[GFN1-xTB (tight binding)] wurtzite GaAs [P6₃mc, no. 186], at 2 GPa: frequency of the lowest Γ-point optical mode (negative values denote imaginary frequencies) = 43.35 1/cm
[PBE] ordered W₀.₅Mo₀.₅ [Cmmm, no. 65], +1% biaxial strain in the (100) plane: frequency of the lowest Γ-point optical mode (negative values denote imaginary frequencies) = 134.1 1/cm
[PBEsol] SnO₂ [C2/c, no. 15]: frequency of the lowest Γ-point optical mode (negative values denote imaginary frequencies) = -107.2 1/cm
[Stillinger-Weber (force field)] HgZn₂SeTe₂ [P3m1, no. 156], +4.5% biaxial strain in the (10-10) plane: frequency of the lowest Γ-point optical mode (negative values denote imaginary frequencies) = 44.22 1/cm
[PET-OMat-S (machine-learned potential)] Fe₄TeSO₁₂ [Cmmm, no. 65]: frequency of the lowest Γ-point optical mode (negative values denote imaginary frequencies) = 62.06 1/cm
[PBEsol] antiferrodistortive SrTiO₃, -1.5% biaxial strain in the (001) plane: frequency of the lowest Γ-point optical mode (negative values denote imaginary frequencies) = -119.8 1/cm, average electronic part of the relative permittivity = 6.353, n_avg (long-wavelength limit, mean over directions) = 2.521, birefringence (n_e − n_o) = -0.015 [lab value: unstrained SrTiO3 (Pm-3m): electronic permittivity 6.1 (refractive index squared), refractive index 2.3853 (at 640 nm); unstrained SrTiO3 (phase not stated): size of the birefringence 0.001 (single crystal, 99% 18O-substituted, ferroelectric, approximate low-temperature maximum, zero field, rotating analyzer)]
[PET-OMat-S (machine-learned potential)] InGaP2 [P3m1]: frequency of the lowest Γ-point optical mode (negative values denote imaginary frequencies) = 60.06 1/cm
[PBE] ordered Ga₀.₅Al₀.₅N [P3m1, no. 156], -1.5% biaxial strain in the (11-20) plane: frequency of the lowest Γ-point optical mode (negative values denote imaginary frequencies) = 180.1 1/cm, average electronic part of the relative permittivity = 5.089, n_avg (long-wavelength limit, mean over directions) = 2.256 [lab value: Ga0.5Al0.5N (alloy, P63mc): electronic permittivity 4.4 (film, in the basal plane, infrared ellipsometry)]
[MACE-MPA-0+D3(BJ) (machine-learned potential)] Sn₂CSiO₈ [C2, no. 5] (remark: doubtful: it relaxed to a cell whose proportions differ from the given one's by over 8%): frequency of the lowest Γ-point optical mode (negative values denote imaginary frequencies) = 80.93 1/cm
[PBEsol] ordered Sc₀.₅Al₀.₅N [P-6m2, no. 187] (remark: doubtful): frequency of the lowest Γ-point optical mode (negative values denote imaginary frequencies) = -85.35 1/cm
[PET-OMAD-S+D3(BJ) (machine-learned potential)] beta-Sn₃N₄: frequency of the lowest Γ-point optical mode (negative values denote imaginary frequencies) = -272.6 1/cm
[SevenNet-0 (machine-learned potential)] Sr₂ZrRuO₆ [I4/m, no. 87]: frequency of the lowest Γ-point optical mode (negative values denote imaginary frequencies) = -64.97 1/cm
[SevenNet-0 (machine-learned potential)] TiMo₂SnSe₈ [C2/m, no. 12]: frequency of the lowest Γ-point optical mode (negative values denote imaginary frequencies) = -71.55 1/cm
[PET-OMat-S+D3(BJ) (machine-learned potential)] LiInCl₄ [R-3m, no. 166]: frequency of the lowest Γ-point optical mode (negative values denote imaginary frequencies) = -98.61 1/cm
[LDA] GeSb2S2Te2 [R3m]: frequency of the lowest Γ-point optical mode (negative values denote imaginary frequencies) = 43.05 1/cm
[CHGNet 0.3.0 (machine-learned potential)] layered perovskite Sr₂TiO₄: frequency of the lowest Γ-point optical mode (negative values denote imaginary frequencies) = 100.5 1/cm